compound & space group & method & B0 [GPa] & expt. \\
\hline
B2 Er2 Na2 O10 Se1 & P2_1/c, no. 14 & r2SCAN meta-GGA & 124 & - \\
calcite-type iron borate & - & r2SCAN+rVV10 & 199 & bulk modulus 188 GPa (synchrotron powder XRD in a diamond anvil cell at room temperature) \\